{"formula": "ordered Ta0.25Nb0.75N", "sg": "Cm, no. 8", "case": "P substitutional on N (PN) (next to 6 Nb), 1 in 12", "xc": "GGA-PBEsol", "density of states within about 0.4 eV of the Fermi level [states/eV per atom]": 0.166}
{"formula": "WMo2VS8", "sg": "Imm2, no. 44", "case": "neutral S-on-Mo antisite defect (S(Mo)), 24-atom cell", "xc": "DFT-LDA", "density of states within about 0.4 eV of the Fermi level [states/eV per atom]": 0.424}
{"formula": "ordered Ge0.125Si0.875", "sg": "R3, no. 146", "case": "As substitutional on Ge (AsGe), 1 in 4", "xc": "GGA-PBEsol", "density of states within about 0.4 eV of the Fermi level [states/eV per atom]": 0.193}
{"formula": "Heusler LiAg2Sn", "case": "Cd substitutional on Ag (CdAg), 12.5% Cd", "xc": "GGA-PBE", "remark": "doubtful: the k-mesh, or the interpolation on it, may be too coarse", "density of states within about 0.4 eV of the Fermi level [states/eV per atom]": 0.215}
{"formula": "hP12-WB2", "case": "C substitutional on B (CB) (site 2 of 3), 12.5% C", "xc": "GGA-PBE", "density of states within about 0.4 eV of the Fermi level [states/eV per atom]": 0.403}
{"formula": "TaNbSe2Te2", "sg": "P-6m2", "case": "Sb substituting for Se, 1 in 8", "xc": "GGA-PBE", "density of states within about 0.4 eV of the Fermi level [states/eV per atom]": 0.736}
{"formula": "CoNi3Si8", "sg": "Pmmm", "xc": "DFT-LDA", "density of states within about 0.4 eV of the Fermi level [states/eV per atom]": 0.186}
{"formula": "CoCuAl4", "sg": "P4/mmm, no. 123", "case": "neutral Co-on-Al antisite defect (CoAl), 24-atom cell", "xc": "GGA-PBE", "density of states within about 0.4 eV of the Fermi level [states/eV per atom]": 0.522}
{"formula": "HfZrN2", "sg": "P4/mmm", "case": "neutral Hf vacancy, under +1% of biaxial strain in the (001) plane, 32-atom cell", "xc": "r2SCAN+rVV10", "density of states within about 0.4 eV of the Fermi level [states/eV per atom]": 0.289}
{"formula": "Ge2Si3C3Sn2", "sg": "P3m1, no. 156", "xc": "GGA-PBEsol", "density of states within about 0.4 eV of the Fermi level [states/eV per atom]": 0.088}
{"formula": "GeSi4C", "sg": "P3m1, no. 156", "case": "neutral C interstitial (C(i)), 24-atom cell", "xc": "GGA-PBEsol", "density of states within about 0.4 eV of the Fermi level [states/eV per atom]": 0.216}
{"formula": "MnB2", "sg": "P6/mmm, no. 191", "xc": "GGA-PBEsol", "density of states within about 0.4 eV of the Fermi level [states/eV per atom]": 0.268, "largest spin moment on one atom [μB]": 2.182, "expt.": "ordered moment 2.6 μB (powder, for Mn, neutron diffraction)"}
{"formula": "TiSi", "sg": "Cmmm, no. 65", "case": "Zr substitutional on Ti (ZrTi), 12.5% Zr", "xc": "DFT-LDA", "density of states within about 0.4 eV of the Fermi level [states/eV per atom]": 0.577}
{"formula": "LuYIr6C4", "sg": "P6/mmm", "xc": "GGA-PBE", "density of states within about 0.4 eV of the Fermi level [states/eV per atom]": 0.477}
{"formula": "SnGe6C", "sg": "P3m1, no. 156", "xc": "r2SCAN+D3(BJ)", "density of states within about 0.4 eV of the Fermi level [states/eV per atom]": 0.051}
{"formula": "Au2Cu2In3Sn", "sg": "P3m1, no. 156", "case": "Ni substitutional on Au (NiAu) (next to 2 Cu, 3 In and 3 Sn), 25% Ni", "xc": "GGA-PBEsol", "density of states within about 0.4 eV of the Fermi level [states/eV per atom]": 0.402}
{"formula": "Ti2CN", "sg": "Pmmn, no. 59", "case": "O substitutional on N (ON), 1 in 8", "xc": "r²SCAN", "density of states within about 0.4 eV of the Fermi level [states/eV per atom]": 0.293}
{"formula": "BaIn4Si3", "sg": "P4/mmm, no. 123", "case": "As substitutional on Si (AsSi) (8-fold site), 16.7% As", "xc": "GGA-PBEsol", "density of states within about 0.4 eV of the Fermi level [states/eV per atom]": 0.452}
{"formula": "mitrofanovite Pt3Te4", "sg": "R-3m", "case": "neutral Pt vacancy (next to 6 Te), 28-atom cell", "xc": "r2SCAN+SOC", "density of states within about 0.4 eV of the Fermi level [states/eV per atom]": 0.454}
{"formula": "HfZr2Ti2N5", "sg": "C2/m, no. 12", "xc": "PW91", "density of states within about 0.4 eV of the Fermi level [states/eV per atom]": 0.374}
{"formula": "WMo3SeTe7", "sg": "Pm", "xc": "PBE+D3(BJ)", "density of states within about 0.4 eV of the Fermi level [states/eV per atom]": 0.346}
{"formula": "ZrTa4C5", "sg": "R-3m", "xc": "rev-vdW-DF2", "density of states within about 0.4 eV of the Fermi level [states/eV per atom]": 0.276}
{"formula": "Hf6C5", "sg": "C2/m, no. 12", "xc": "r2SCAN+SOC", "density of states within about 0.4 eV of the Fermi level [states/eV per atom]": 0.216}
{"formula": "TaSiCSn", "sg": "Pmm2", "case": "neutral Si-on-C antisite, 32-atom cell", "xc": "GGA-PBEsol", "density of states within about 0.4 eV of the Fermi level [states/eV per atom]": 0.363}